DFT results

Q: What does HSE12s+SOC give for the K5AuCl4(110) surface (C2/m) (12.6 Å thick)?
A: The calculated energy gap is 3.73 eV.

Task: estimate the r²SCAN result for the rubidium nickel tribromide(10-10) surface (P63/mmc) (18.8 Å thick) (remark: not the ground state).
Answer: calculated energy gap 1.79 eV

Q: What does optB88-vdW give for the low-temperature triclinic iridium ditelluride(100) surface (9.1 Å thick)?
A: The calculated energy gap is 0.00 eV.
When bulk IrTe2 (C2/m) is measured, the band gap is 0 eV (a metal, no gap).

Task: estimate the r2SCAN-L result for the Au3O4(010) surface (P21/c) (13.6 Å thick).
Answer: calculated energy gap 0.00 eV

Task: estimate the r²SCAN result for Y4Zn2SnSiN8 (Cm).
Answer: calculated energy gap 1.02 eV

Q: What does HSE give for Pb2SeTe (Pmmn)?
A: The calculated energy gap is 0.89 eV.
Experiment gives PbSe0.5Te0.5 (alloy, Fm-3m) a band gap of 0.3 eV (300 K, optical gap).

Q: What does r²SCAN give for the (11-20) surface of LiSrP (P63/mmc) (8.7 Å film)?
A: The calculated energy gap is 1.31 eV.

Task: estimate the optB86b-vdW result for a (010)-oriented film of Pt5In (roughly 8 Å in thickness, a {110} face of the cubic parent, outermost platinum substituted with gold).
Answer: calculated energy gap 0.00 eV

Task: estimate the PBEsol+DMFT result for Co5PdCu2O2 (I4/mmm).
Answer: calculated energy gap 0.00 eV

Task: estimate the WC result for Mn2Pd3Ag4Au2 (C2/m).
Answer: calculated energy gap 0.00 eV

Task: estimate the GGA-PBEsol result for Gd2AgZn (P4/mmm).
Answer: calculated energy gap 0.00 eV

Q: What does HSE give for a (0001)-oriented film of Rh2In3 (~11 Å thick, outermost In replaced by Al)?
A: The calculated energy gap is 0.00 eV.